DFT results

LaAg<sub>5</sub>F<sub>8</sub> (I-4m2); r²SCAN+SOC (remark: doubtful: it includes the strain energy of another functional's geometry); enthalpy of formation: -2.07 eV atom⁻¹
Pd2Te2SeS (P3m1), sheet, 1 layer; HSE06+D3(BJ) (remark: doubtful: it includes the strain energy of another functional's geometry); enthalpy of formation: -0.19 eV atom⁻¹
Sc2Pd2Sn (P4/mbm); rev-vdW-DF2 (remark: doubtful: it includes the strain energy of another functional's geometry); enthalpy of formation: -0.90 eV atom⁻¹
Ti<sub>5</sub>Sb<sub>3</sub> (I4/mcm); HSE06 (remark: doubtful: it includes the strain energy of another functional's geometry); enthalpy of formation: -0.53 eV atom⁻¹
FeTa2S6 (C2/m); HSE06 (remark: doubtful: it includes the strain energy of another functional's geometry); enthalpy of formation: -0.92 eV atom⁻¹
Sr<sub>3</sub>In<sub>4</sub>Ge<sub>2</sub> (C2/m); PET-OMat-S (machine-learned potential); enthalpy of formation: -0.45 eV atom⁻¹
HfZr4N5 (I4/mmm); r2SCAN; enthalpy of formation: -1.99 eV atom⁻¹
Na<sub>2</sub>In<sub>2</sub>AsP (P-1); r2SCAN; enthalpy of formation: -0.47 eV atom⁻¹
ZrW2MoSe3S5 (Pm); HSE06+D3(BJ) (remark: doubtful: it includes the strain energy of another functional's geometry); enthalpy of formation: -0.94 eV atom⁻¹
Zr5Se4 (I4/m); AM05 (remark: doubtful: it includes the strain energy of another functional's geometry); enthalpy of formation: -1.22 eV atom⁻¹
SrMgCu2Zn2 (P-3m1); SevenNet-0 (machine-learned potential); enthalpy of formation: -0.16 eV atom⁻¹
V3Te (Pm-3n); AM05; enthalpy of formation: -0.21 eV atom⁻¹
Al4Se5S (Cm); vdW-DF-cx (remark: doubtful: it includes the strain energy of another functional's geometry); enthalpy of formation: -0.91 eV atom⁻¹
BaAg<sub>2</sub>GeS<sub>4</sub> (I-42m); r2SCAN; enthalpy of formation: -0.94 eV atom⁻¹
Sr2LaF8 (Immm); r²SCAN+SOC (remark: doubtful: it includes the strain energy of another functional's geometry); enthalpy of formation: -3.88 eV atom⁻¹
CaRuNiSi<sub>2</sub> (I-4m2); MACE-MPA-0 (machine-learned potential); enthalpy of formation: -0.70 eV atom⁻¹
Sb<sub>3</sub>AsSe<sub>6</sub> (P2<sub>1</sub>/m), free-standing 2D crystal, 1-layer; rev-vdW-DF2 (remark: doubtful: it includes the strain energy of another functional's geometry); enthalpy of formation: -0.08 eV atom⁻¹
Hf3Zr2WSi6C12 (P31m); WC (remark: doubtful: it includes the strain energy of another functional's geometry); enthalpy of formation: -0.03 eV atom⁻¹
Rb<sub>2</sub>ZrCl<sub>6</sub> (rubidium hexachlorozirconate) (I4/m); PBEsol; enthalpy of formation: -2.04 eV atom⁻¹
PtCu<sub>3</sub> (I4/mmm); r²SCAN+SOC; enthalpy of formation: -0.13 eV atom⁻¹ [experimental value: PtCu3 (Pm-3m): formation enthalpy -43.2 kJ/mol]
Ba<sub>2</sub>Au<sub>4</sub>SiGeS<sub>4</sub>Se<sub>4</sub> (P2); SCAN (remark: doubtful: it includes the strain energy of another functional's geometry); enthalpy of formation: -0.88 eV atom⁻¹
LaIn2ScO6 (P1); PBEsol; enthalpy of formation: -2.55 eV atom⁻¹
RuPt<sub>3</sub>Cu<sub>2</sub>Al<sub>2</sub> (Fmmm); WC (remark: doubtful: it includes the strain energy of another functional's geometry); enthalpy of formation: -0.53 eV atom⁻¹
Ba<sub>4</sub>SiGe<sub>7</sub> (R3); r2SCAN; enthalpy of formation: -0.56 eV atom⁻¹